Sn2SSe (space group R-3m) (on the lattice of Pb2SSe) was studied in DFT-PBE, where its C44 equals 32.45 GPa, its Poisson's ratio ν_H in the Hill approximation equals 0.212, its isotropic aggregate V_P equals 3.756 km/s, its polycrystalline shear wave velocity equals 2.272 km/s and its Debye characteristic temperature from elastic data equals 244.2 K.

GeSi4C5 (space group I-4, No. 82) was studied in PET-MAD-S 1.6 (machine-learned potential), where its atomic volume equals 10.7 Å^3/atom.

GeSi6C7 (space group R3m, No. 160) was studied in r2SCAN+rVV10, where its DOS within ~0.4 eV of E_F equals 0.191 states/eV per atom.

Within PET-OMAD-S (machine-learned potential), SiSn (space group Imm2) (remark: without LO-TO splitting) is found to have a highest phonon wavenumber at q = 0 (without LO–TO splitting) of 412 cm-1.

Within MS2, yttrium aluminum nitride (YAl3N4) (space group Pmmm, No. 47) is found to have a computed minimum direct band gap of 1.950 eV.

Within DFT-r2SCAN, chromium tungsten molybdenum nitride (Cr2WMoN4) (space group P3m1, No. 156) (-3% biaxial strain in (0001), no Poisson relaxation) is found to have a DOS within ~0.2 eV of E_F of 0.469 states/eV per atom.

Within optB88-vdW, NbSiC2 (space group P63mc) is found to have a DOS within ~0.2 eV of E_F of 0.426 states/eV per atom.

In5AlN6 (space group Cm) was studied in PET-MAD-S 1.6 (machine-learned potential), where its atomic volume equals 14.6 Å^3/atom.

In4P2AsSb (space group Pm, No. 6) was studied in DFT-PBE (remark: doubtful: it includes the strain energy of another functional's geometry), where its ΔH_f equals -0.18 eV/atom.

AgCu2Al3 (space group Fmm2) (+1.6% biaxial strain in the (001) plane) was studied in DFT-r2SCAN, where its lattice parameter a equals 4.802 Å, its b-axis lattice constant equals 9.040 Å, its lattice parameter c equals 8.271 Å, its ρ equals 5.844 g/cc, its avg. NN distance r_NN equals 2.520 Å and its shortest center-to-vertex distance in the Cu coordination polyhedron equals 2.401 Å.

Within SevenNet-0 (machine-learned potential), zirconium niobium fluoride (ZrNbF6) (space group Fm-3m, No. 225) (remark: without LO-TO splitting) is found to have a highest phonon wavenumber at q = 0 (without LO–TO splitting) of 487 cm-1.

titanium vanadium niobium oxide (TiV2NbO8) (space group C2/m, No. 12) ((010)-plane biaxial strain: +0.5%) was studied in DFT-PBE, where its atomic volume equals 10.8 Å^3/atom.

Within DFT-PBEsol, yttrium nickel phosphide (YNi2P2) (space group I4/mmm, No. 139) (remark: without LO-TO splitting) is found to have a highest phonon wavenumber at q = 0 (without LO–TO splitting) of 406 cm-1.

TaRuCo2 (space group P4/mmm) was studied in DFT-PBEsol, where its ΔH_f equals -0.23 eV/atom.

indium aluminum nitride (InAlN2) (space group P3m1, No. 156) was studied in DFT-PBEsol, where its computed minimum direct band gap equals 0.932 eV. In experiments on Al0.5In0.5N (alloy, wurtzite, P63mc), the optical gap is 2.56 eV (film, sputtered on sapphire, degenerate n-type 10^20-10^21 cm-3, Burstein-Moss shifted).

Ga2AlAs3 (space group P3m1) was studied in DFT (LDA) (remark: without LO-TO splitting), where its highest phonon wavenumber at q = 0 (without LO–TO splitting) equals 369 cm-1.

Within DFT-PBE, a two-dimensional structure of molybdenum sulfide (MoS2) (ε_biax = +1% in plane) is found to have a CBM depth below vacuum of 4.41 eV.

GaInNAs (space group Pm, No. 6) (+1% axial strain in the [010] direction) was studied in r2SCAN+rVV10, where its computed energy gap equals 0.00 eV.

AuCd3 intermetallic (space group Pm-3m, No. 221) ((001)-plane biaxial strain: +0.8%) was studied in DFT-PBEsol, where its atomic volume equals 19.2 Å^3/atom. When unstrained AuCd3 (P63cm) is measured, the volume is 20.38 Å³/atom (diffraction).

Within DFT-PBE, FeCo2Pd2 intermetallic (space group I4/mmm, No. 139) is found to have an atomic volume of 13.0 Å^3/atom.

sodium lithium lutetium oxide (NaLiLu2O4) (space group I-4m2, No. 119) was studied in rSCAN, where its computed energy gap equals 4.70 eV.

SrPbCrNbO6 (space group F-43m) (-1.5% biaxial strain in the (001) plane) was studied in DFT-PBE, where its ρ equals 7.180 g/cc, its avg. NN distance r_NN equals 2.129 Å, its shortest center-to-vertex distance in the Pb coordination polyhedron equals 2.774 Å, its longest center-to-vertex distance in the Pb coordination polyhedron equals 2.810 Å and its strain component in the direction normal to (001) equals 1.084 %.

Within MACE-MPA-0 (machine-learned potential), cadmium zinc telluride (CdZn2Te3) (space group Imm2, No. 44) is found to have a ΔH_f of -0.49 eV/atom.

Within PW91, a two-dimensional structure of GeSe2 is found to have a ΔH_f of -0.13 eV/atom.

A two-dimensional structure of CdH2O2 was studied in HSE06@PBE, where its CBM depth below vacuum equals 1.98 eV.

Mg2SSe (space group P4/mmm, No. 123) (+1.5% [110] uniaxial strain, lateral dimensions fixed) was studied in DFT-PBE (remark: doubtful), where its electron effective mass equals 0.31 m_0.

Ba2InTaO6 (space group P4/mmm) was studied in MACE-MPA-0 (machine-learned potential), where its atomic volume equals 14.9 Å^3/atom.

Within DFT-PBEsol, Ge4S3Se (space group Cmmm) is found to have a ΔH_f of -0.26 eV/atom.

niobium vanadium nitride (NbVN2) (space group P-6, No. 174) was studied in PET-OMat-S (machine-learned potential), where its softest optical mode frequency at q = 0 (negative if unstable) equals 235.2 cm-1.

MnCoFe6 intermetallic (space group Pmm2, No. 25) (under 4 GPa) was studied in MEAM (force field), where its atomic volume equals 11.5 Å^3/atom.

Within DFT-PBEsol, Sn (space group I4/mmm, No. 139) is found to have an atomic volume of 37.0 Å^3/atom. Experiment gives Sn (I41/amd) a volume of 27.05 Å³/atom (diffraction).

K2TeOF4 (space group Cmcm) (at 10 GPa) was studied in DFT-r2SCAN, where its longest center-to-vertex distance in the F coordination polyhedron equals 2.039 Å and its relative volume change equals -19.51 %.